Benchmark for C20H14S2 (P21/c)

### Volume
| source | value | notes |
|---|---|---|
| r2SCAN+D3(BJ) | 9.783 Å³/atom | calculated |
| r2SCAN+rVV10 | 9.71 Å³/atom | calculated |
| HSE06+D3 | 10.17 Å³/atom | calculated |
| rVV10 | 9.795 Å³/atom | calculated |
| expt. | 10.11 Å³/atom | 93 K, diffraction |